First-principles data

Task: estimate the PBEsol result for Zr4GaSnC2 (P-6m2, hexagonal).
Answer: bulk modulus 140 GPa

Q: What does PET-OMat-S (machine-learned potential) give for SrAgAuGe2 (I-4m2)?
A: The elastic constant C44 is 31.74 GPa, the Poisson's ratio (Hill average) is 0.309, the longitudinal speed of sound in a polycrystal is 3.479 km/s, the transverse speed of sound in a polycrystal is 1.829 km/s and the elastic Debye temperature is 217.0 K.

Q: What does r²SCAN give for Mg4Bi6O13 (Amm2, orthorhombic) (remark: doubtful)?
A: The hole mass (harmonic mean over directions) is 2.212 m_e.

Task: estimate the r²SCAN result for ordered KMgAs0.5Sb0.5 (P4mm, tetragonal).
Answer: lowest optical phonon at the zone centre (negative if imaginary) 88.66 cm⁻¹, mean lattice thermal conductivity at 300 K 3.032 W/(m K), lattice thermal conductivity across the c axis at 300 K 3.942 W/(m K) and mean lattice thermal conductivity at 300 K with a single isotope of each element 3.072 W/(m K)

Task: estimate the PBEsol result for VRh2Ga (Fm-3m, cubic).
Answer: magnetic moment 0.4 μB per atom

Q: What does PBEsol give for half-Heusler TaRuSb (uniaxial strain ∥ [001]: +2.4%)?
A: The computed band gap is 0.6 eV.

Q: What does PBEsol give for YSc2GaN (P4/mmm, tetragonal)?
A: The density of states within about 0.2 eV of the Fermi level is 0.426 states/eV per atom, the shear modulus (Hill average) is 82.81 GPa, the Young's modulus (Hill average) is 198.7 GPa, the elastic constant C11 is 232.7 GPa, the elastic constant C12 is 61.03 GPa and the elastic constant C13 is 39.86 GPa.

Task: estimate the r²SCAN+SOC result for 9R-BaRuO3 (R-3m, rhombohedral) (uniaxial strain ∥ [0001]: -1.6%).
Answer: volume 14 Å³ per atom
As measured, unstrained BaRuO3 (R-3m) has a volume of 13.78 Å³/atom (diffraction).

Task: estimate the PBEsol result for ordered Ba0.5Ca0.5AuSb (P-3m1, trigonal).
Answer: elastic constant C44 26.84 GPa, Poisson's ratio (Hill average) 0.266, longitudinal speed of sound in a polycrystal 3.373 km/s, transverse speed of sound in a polycrystal 1.904 km/s and elastic Debye temperature 210.1 K

Task: estimate the r²SCAN result for MoAu5 (Cmmm, orthorhombic) (remark: not the ground state; doubtful: two programs disagree under PBEsol).
Answer: density of states within about 0.2 eV of the Fermi level 0.485 states/eV per atom

Task: estimate the PBEsol+DMFT result for FeGa2S4 (P-42m, tetragonal) (constrained to the FeGa2Se4 lattice).
Answer: largest lasting moment of a d shell in the paramagnet 3.830 μB and largest instantaneous moment of a d shell 3.859 μB

Task: estimate the r²SCAN+rVV10 result for AlNbO4 (Cmmm) (-1% biaxial strain in the (100) plane).
Answer: computed smallest direct gap 1.918 eV

Q: What does r²SCAN give for AgAu2TeSe3I (Cm, monoclinic) (constrained to the AgAu2TeSe3Br lattice)?
A: The computed smallest direct gap is 0.999 eV.

Task: estimate the HSE06 result for MgAg2SnS4 (P-42m, tetragonal).
Answer: computed smallest direct gap 1.630 eV

Task: estimate the BEEF-vdW result for Hf2GeN4 (I-42d) (+2.4% uniaxial strain along [001], other dimensions held).
Answer: energy relative to the unstrained cell 5.093 meV/atom and uniaxial stress, positive in tension 5.183 GPa

Q: What does PBEsol give for ordered PdAl0.25Ga0.75 (Im-3m, cubic) (remark: doubtful)?
A: The energy of mixing from PdAl and PdGa in the Pm-3m structure is 7.746 meV/atom.

Q: What does r²SCAN+rVV10 give for Hf2PtS2Se4 (P3m1, trigonal) (remark: without LO-TO splitting)?
A: The highest zone-center phonon is 321 cm⁻¹.

Q: What does PBEsol give for CaMgLi (I4mm, tetragonal)?
A: The lowest optical phonon at the zone centre (negative if imaginary) is 156.0 cm⁻¹, the resistivity from phonons at 300 K (in the basal plane) is 14.33 μΩ cm, the resistivity from phonons at 300 K (along c) is 16.65 μΩ cm, the electron-phonon coupling constant λ is 0.294 and the electrons' mean free path at 300 K is 10.12 nm.

Task: estimate the r²SCAN result for SrMg4SO4 (C2/m) (remark: doubtful).
Answer: hole mass (harmonic mean over directions) 0.658 m_e

Task: estimate the PBEsol result for Sc4PdAg3 (P4/mmm, tetragonal).
Answer: bulk modulus 99 GPa

Task: estimate the non-SCC DFTB (tight binding) result for zinc-blende BN (uniaxial strain ∥ [001]: +2.4%).
Answer: lowest optical phonon at the zone centre (negative if imaginary) 807.7 cm⁻¹

Q: What does r²SCAN give for InB2P2Sb (P3m1, trigonal)?
A: The volume is 18 Å³ per atom.

Task: estimate the PBEsol result for Mg4PtCu (I422).
Answer: lowest optical phonon at the zone centre (negative if imaginary) 125.9 cm⁻¹, resistivity from phonons at 300 K (in the basal plane) 6.123 μΩ cm, resistivity from phonons at 300 K (along c) 10.53 μΩ cm, electron-phonon coupling constant λ 0.226 and electrons' mean free path at 300 K 18.57 nm

Task: estimate the OFR2 result for Si3Ge2Sn (I-4m2, tetragonal).
Answer: computed smallest direct gap 0.322 eV